| compound | symmetry | case | method | remark | result | experimental value |
|---|---|---|---|---|---|---|
| orthorhombic C6H6O7 | No. 19 | at 2 GPa | r2SCAN+D3(BJ) | - | lattice constant a 6.082 Å; lattice constant b 8.105 Å; lattice constant c 13.08 Å; density 1.958 g/cm³; mean distance to the nearest neighbour 1.129 Å; shortest distance from O to its first shell of neighbours 0.987 Å | C6H6O7 (P212121): a = 6.266, b = 8.659, c = 13.504 Å (292 K, diffraction, on the paper's own axes) |
| zinc-blende CdSe | No. 216 | - | r2SCAN+D3(BJ) | - | density 5.585 g/cm³; mean distance to the nearest neighbour 2.644 Å; lattice constant a 6.106 Å; shortest distance from Cd to another atom 2.644 Å | density = 5.74 g/cm³ (zincblende, 300 K), a = 6.05 Å (sphalerite, 298 K) |
| monoclinic Fe2Ni7Pt2 | No. 12 | - | DFT-r2SCAN | - | calculated band gap 0.00 eV | - |
| rhombohedral C6F15P | No. 148 | at 3 GPa | DFT (LDA) | - | calculated smallest direct gap 4.683 eV | - |
| orthorhombic AsMg2N3 | No. 36 | - | HSE06+BSE | - | reflectance at 589 nm 15.08 %; refractive index at 589 nm 2.269 | - |
| hexagonal ordered Cs2Rb0.5K0.5P | No. 187 | - | DFT-HSE06 | - | density 3.437 g/cm³; mean distance to the nearest neighbour 3.605 Å; lattice constant a 5.943 Å; lattice constant c 11.34 Å; mean distance from the P site to its 11 nearest neighbours 3.760 Å | - |
| NbSnPtS6 | P3m1 | - | r2SCAN+rVV10 | - | lattice constant a 3.532 Å; lattice constant c 17.12 Å; density 5.380 g/cm³; mean distance to the nearest neighbour 2.477 Å; shortest distance from Sn to its first shell of neighbours 2.537 Å; longest distance from Sn to its first shell of neighbours 2.538 Å | - |
| rhombohedral CrCsTe2 | No. 160 | - | PBEsol+SOC | - | largest spin moment on one atom 3.080 μB; largest orbital moment on one atom, in size 0.036 μB | - |
| CsK2InBr4 | I4/mmm | at 1 GPa | DFT-HSE06 | - | mean electron effective mass 0.47 m_e | - |
| monoclinic ordered Zr0.5Ti0.5S2 | No. 12 | - | MACE-MPA-0 (machine-learned potential) | - | volume 22.4 Å³/atom | - |
| triclinic In4Te4Zr | No. 2 | +2% uniaxial strain along [001] | DFT-PBEsol | - | lattice constant a 4.220 Å; lattice constant b 7.206 Å; lattice constant c 9.613 Å; density 6.467 g/cm³; mean distance to the nearest neighbour 2.995 Å; shortest distance from In to its first shell of neighbours 3.097 Å | - |
| tetragonal AsBiCa2OSr2 | No. 107 | +3% biaxial strain in the (110) plane | HLE17 | doubtful | hole mass (harmonic mean over directions) 0.363 m_e | - |
| cubic AgSnZr6 | No. 200 | - | PET-OMAD-S (machine-learned potential) | - | longitudinal speed of sound in a polycrystal 4.468 km/s; transverse speed of sound in a polycrystal 2.266 km/s; elastic Debye temperature 274.0 K | - |
| Sc6Ru3Ir2 | Immm | - | LDA (VWN) | - | calculated band gap 0.00 eV | - |
| PbCd2Te3 | P3m1 | - | PBEsol0 | - | calculated smallest direct gap 2.293 eV | - |
| ScNiC2 | P4/nmm | - | DFT-r2SCAN | - | volume 10.2 Å³/atom | - |
| orthorhombic ordered Mg0.5Zn0.5LaGe | No. 71 | on the lattice of MgZnLa2Sn2 | DFT-HSE06 | - | elastic Debye temperature 265.7 K | - |
| In2PbCl2Br2 | C2/m | - | DFT-HSE06 | - | calculated smallest direct gap 2.379 eV | - |
| Hf2SnV2Se10 | P-3m1 | - | PBEsol+SOC | - | net magnetic moment 0.15 μB/atom | - |
| In2Al2As3Sb | Fmm2 | on the lattice of In2Ga2As3Sb | DFT-PBEsol | - | calculated smallest direct gap 0.425 eV | - |
| tetragonal Cu6IrNi | No. 123 | +1% biaxial strain in the (001) plane | PET-OMat-S (machine-learned potential) | - | energy relative to the unstrained cell 0.597 meV/atom; mean in-plane stress, positive in tension 0.714 GPa | - |
| TiAl5TaRe2 | Cm | - | AM05 | - | density of states within about 0.2 eV of the Fermi level 0.522 states/eV per atom | - |
| monoclinic O7Si2Y2 | No. 11 | -0.5% biaxial strain in the (010) plane | MACE-MPA-0 (machine-learned potential) | - | volume 13.3 Å³/atom | unstrained O7Si2Y2 (P21/m): volume = 12.79 Å³/atom (diffraction) |
| triclinic AgAuLa2O4 | No. 2 | +2% uniaxial strain along [010] | DFT-PBEsol | - | volume 17.9 Å³/atom | - |